r²SCAN gives rhombohedral MnFe6Co intermetallic (R-3m, rhombohedral) a reflectance (450 nm) of 49 %, a reflectance (550 nm) of 52 %, a reflectance (633 nm) of 56 % and a reflectance (650 nm) of 56 %.
r²SCAN predicts that rhombohedral V12Ni intermetallic (R-3m, rhombohedral) has a magnetisation of 0.078 T and a spin polarisation at Fermi level of 19 %.
r²SCAN+U gives tetragonal Sr2NiRuO6 (strontium nickel ruthenium oxide) (P4/mnc, tetragonal) a mean Bader charge (Sr) of 1.64 e, a mean Bader charge (Ni) of 1.41 e, a mean Bader charge (Ru) of 2.22 e and a mean Bader charge (O) of -1.15 e.
r²SCAN predicts that orthorhombic PtAg5Zn6 intermetallic (Immm, orthorhombic) has an interband ε2 (0.5 eV) of 99, an interband ε2 (0.75 eV) of 47, an interband ε2 (1 eV) of 17, an interband ε2 (1.25 eV) of 8.1, an interband ε2 (1.5 eV) of 5.0 and an interband ε2 (2 eV) of 2.7.
r²SCAN gives tetragonal YAsS (I4/mmm, tetragonal) an electrons per atom (filled shells, Y 4d) of 1.9, an electrons per atom (filled shells, As 4s) of 1.7, a band centre from the Fermi level (filled shells, As 4s) of -10.60 eV, an electrons per atom (filled shells, As 4p) of 3.4, an electrons per atom (filled shells, S 3p) of 4.7 and a band centre from the Fermi level (filled shells, S 3p) of -3.09 eV.
HSE06 predicts that trigonal Na3Tl(TeO3)2 (P-3, trigonal) has a calculated least direct gap of 3.81 eV, a calculated band gap with spin-orbit coupling of 3.59 eV and a calculated least direct gap with spin-orbit coupling of 3.73 eV.
r²SCAN+rVV10 gives beta-gallium(II) selenide a calculated least direct gap slope with log volume of 0.99 eV and a hydrostatic bulk modulus of 26.8 GPa. When GaSe (P-6m2) is measured, the bulk modulus is 28.6 GPa (the Reuss average, which is a lower bound, from measured elastic constants).
r²SCAN+U predicts that trigonal K3Ag2CrF9 (potassium silver chromium fluoride) (P-3m1, trigonal) has a formation energy of -2.49 eV/atom.